According to DFT-PBEsol, Pb5Ga3 (Pmmm) has a mean density of states in a window of roughly ±0.2 eV centred on E_F of 0.476 states/eV per atom. According to DFT-PBEsol, CaBeTiPb2 (P4/nmm) has a mean density of states in a window of roughly ±0.2 eV centred on E_F of 0.609 states/eV per atom, a spin polarization near E_F of -15.14 % and a highest spin magnetic moment among all atomic sites of 0.793 μ_B. At the DFT-PBEsol level, ordered Zr0.25Ti0.75Si0.75Ge0.25 (Pm) (+2.4% biaxial strain in the (001) plane) shows a mean density of states in a window of roughly ±0.2 eV centred on E_F of 0.305 states/eV per atom, an energy difference ΔE with respect to the unstrained lattice of 14.35 meV/atom and a mean in-plane stress σ_∥ (positive = tensile) of 6.109 GPa. According to DFT-r2SCAN, PtNi3Ge4 (P4/mmm) has an atomic volume of 13.5 A^3/atom. At the DFT-PBE level, HfZrNb3CN4 (Imm2) (-3% biaxial strain in the (001) plane, other dimensions held) shows a mean density of states in a window of roughly ±0.2 eV centred on E_F of 0.380 states/eV per atom, an energy difference ΔE with respect to the unstrained lattice of 46.95 meV/atom and a mean in-plane stress σ_∥ (positive = tensile) of -23.27 GPa. At the DFT-PBEsol level, ordered Na0.5Li0.5TaS3 (R32) (at 5 GPa) shows a (V − V_0)/V_0 of -5.501 %. According to DFT-PBEsol, ordered GaP0.2As0.8 (R3m) (+1% biaxial strain in the (0001) plane) has a conduction-band effective mass of 0.04 m_e. At the DFT (LDA) level, In2TlScCl6 (Fm-3m) (at 8 GPa) shows an atomic volume of 25.0 A^3/atom. At the HSE06@PBE level, Rb2TlBiCl6 (Fm-3m) shows a calculated E_g of 2.38 eV. At the DFT-PBEsol level, cinnabar mercury telluride (P3121) shows a lowest zone-center optical phonon frequency (negative if imaginary) of 20.67 cm^-1. At the DFT-PBE level, ScGaAl2O6 (R3) shows a conduction-band effective mass of 0.45 m_e. Experiment gives SrRuO3 (Pnma) an ordered moment of 1.4 μB (for Ru, at a low temperature, by neutron diffraction, on a powder). At the DFT (LDA) level, tetragonal perovskite SRO (I4/mcm) shows a mean density of states in a window of roughly ±0.2 eV centred on E_F of 0.706 states/eV per atom, a spin polarization near E_F of -13.32 % and a highest spin magnetic moment among all atomic sites of 0.833 μ_B.